Q: What does PET-MAD-S 1.6+D3(BJ) (machine-learned potential) give for ScInN2 (Pna21) (remark: without LO-TO splitting)?
A: The highest zone-center phonon is 614 cm-1.

Q: What does PBE give for PdAuPb4 (I422) (-2.4% biaxial strain in the (001) plane)?
A: The density of states within about 0.2 eV of the Fermi level is 0.438 states/eV per atom and the mean in-plane stress, positive in tension is -1.623 GPa.

In the lab, Fe3Pt (Pm-3m) shows a volume of 12.97 Å³/atom (diffraction).
Task: estimate the PBEsol result for L12 Fe₃Pt.
Answer: volume 12.5 Å³/atom

Q: What does r2SCAN+D3(BJ) give for AlB₄N₃As₂ (Cm)?
A: The shortest distance from B to its first shell of neighbours is 1.414 Å and the longest distance from B to its first shell of neighbours is 1.521 Å.

Q: What does PBE give for SnGeSi₄O₁₂ (C2) (biaxially strained by +2% in the (001) plane)?
A: The lattice constant a is 14.70 Å, the lattice constant b is 5.080 Å, the lattice constant c is 9.188 Å, the density is 3.091 g/cm³, the mean distance to the nearest neighbour is 1.657 Å and the shortest distance from Si to its first shell of neighbours is 1.625 Å.

Task: estimate the PBE result for SmVC₂ (P6₃/mmc).
Answer: volume 12.8 Å³/atom

Task: estimate the PBE+D2 result for antifluorite Rb₂Te.
Answer: volume 50.2 Å³/atom

Measurements on unstrained Li2MnO3 (C2/m) find an ordered moment of 2.345 μB (for Mn, 6 K, neutron powder diffraction).
Task: estimate the vdW-DF result for layered Li2MnO3 (C2/m) (-3% biaxial strain in the (001) plane).
Answer: largest spin moment on one atom 2.563 μB

Q: What does WC give for MnCoNi₂ (Pmmm)?
A: The density of states within about 0.4 eV of the Fermi level is 1.284 states/eV per atom and the largest spin moment on one atom is 2.715 μB.

Task: estimate the PBEsol result for ZrScInC (P-6m2).
Answer: calculated band gap 0.00 eV

Q: What does SevenNet-l3i5+D3(BJ) (machine-learned potential) give for LiAg₇O₄ (C2/m) (biaxially strained by +1.5% in the (100) plane) (remark: doubtful: it relaxed to a cell whose proportions differ from the given one's by over 8%)?
A: The volume is 17.2 Å³/atom.

Task: estimate the LDA result for Au9HgSn2 (C2).
Answer: density of states within about 0.4 eV of the Fermi level 0.288 states/eV per atom

Q: What does PBEsol give for RuNi₃Si₈ (Cmmm) (biaxially strained by +0.5% in the (001) plane)?
A: The lattice constant a is 7.778 Å, the lattice constant b is 10.92 Å, the lattice constant c is 3.824 Å, the density is 5.133 g/cm³, the mean distance to the nearest neighbour is 2.348 Å and the shortest distance from Ru to its first shell of neighbours is 2.389 Å.

Q: What does r²SCAN give for Cs₂ClI (R-3m) (remark: doubtful)?
A: The hole mass (harmonic mean over directions) is 2.086 m_e.

When unstrained RhGe (Pnma) is measured, the volume is 15.01 Å³/atom (diffraction).
Q: What does PET-OMAD-S (machine-learned potential) give for RhGe (Pnma) (+0.8% uniaxial strain along [100])?
A: The volume is 14.8 Å³/atom.

Task: estimate the PET-OMat-S (machine-learned potential) result for MnCoGe (P6₃/mmc) (+2% biaxial strain in (0001), no Poisson relaxation).
Answer: energy relative to the unstrained cell 11.87 meV/atom and mean in-plane stress, positive in tension 7.291 GPa

Q: What does PBE+D3(BJ) give for MoSSe (Cm) (biaxially strained by -3.6% in the (100) plane) (remark: doubtful)?
A: The hole mass (harmonic mean over directions) is 1.151 m_e.

Task: estimate the PET-OMat-S (machine-learned potential) result for GaAsP2Se6 (P21) (-1% biaxial strain in the (100) plane).
Answer: volume 27.2 Å³/atom

Q: What does PBE+D3(BJ) give for ReSSe (P-6m2)?
A: The density of states within about 0.2 eV of the Fermi level is 0.823 states/eV per atom.

Q: What does HSE06@PBE give for AlTaO₄ (Cmmm) ([100], [001] shear strain component = +1.8%)?
A: The calculated smallest direct gap is 3.741 eV.

Task: estimate the BLYP result for Ba₂TiPbO₆ (P4/mmm).
Answer: density of states within about 0.2 eV of the Fermi level 0.143 states/eV per atom

Q: What does rigid-ion Morse (force field) give for Zr₂GeSiO₈ (Cmmm)?
A: The volume is 10.8 Å³/atom.

Task: estimate the MS2 result for Li2O (Fm-3m).
Answer: calculated smallest direct gap 5.512 eV

Measurements on unstrained Cu2CdGeSe4 (I-42m) find a band gap of 1.14 eV (powder, external quantum efficiency edge).
Task: estimate the PBEsol result for stannite Cu2CdGeSe4 (I-42m) (-0.75% biaxial strain in the (110) plane).
Answer: calculated band gap 0.00 eV

Q: What does LDA give for a 2D sheet of P?
A: The mean in-plane Young's modulus of the sheet is 84.38 N/m.

In the lab, SiO2 (P42/mnm) shows an optical gap of 8.75 eV (single crystal, 290 K, optical absorption threshold).
Q: What does LDA give for alpha-quartz SiO₂?
A: The calculated smallest direct gap is 6.248 eV.

Task: estimate the SevenNet-l3i5 (machine-learned potential) result for BaSr₂Ru₃O₉ (Cmmm) (biaxially strained by -3% in the (100) plane).
Answer: energy relative to the unstrained cell 17.39 meV/atom and mean in-plane stress, positive in tension -6.838 GPa

Task: estimate the MACE-MPA-0 (machine-learned potential) result for L12 Fe₃Ga (Pm-3m) (biaxially strained by -0.75% in the (001) plane).
Answer: energy relative to the unstrained cell 0.352 meV/atom and mean in-plane stress, positive in tension -0.636 GPa

In experiments on CsI (Pm-3m), the electron mass is 0.42 m_e (CsCl type, band mass, not polaron mass).
Q: What does r²SCAN give for CsCl-type CsI?
A: The electron effective mass is 0.30 m_e.

Q: What does PBEsol give for Ni₄SiGe (P-6m2)?
A: The density of states within about 0.2 eV of the Fermi level is 0.569 states/eV per atom.

Task: estimate the PET-MAD-S 1.6 (machine-learned potential) result for In6PAs3Sb2 (P3m1).
Answer: formation energy -0.30 eV/atom

Experiment gives PtMn3 (Pm-3m) an ordered moment of 3 μB (for Mn, 77 K, neutron powder diffraction).
Q: What does PBE give for PtMn3 (Pm-3m)?
A: The density of states within about 0.2 eV of the Fermi level is 1.188 states/eV per atom, the spin polarisation near the Fermi level is 16.60 % and the largest spin moment on one atom is 0.708 μB.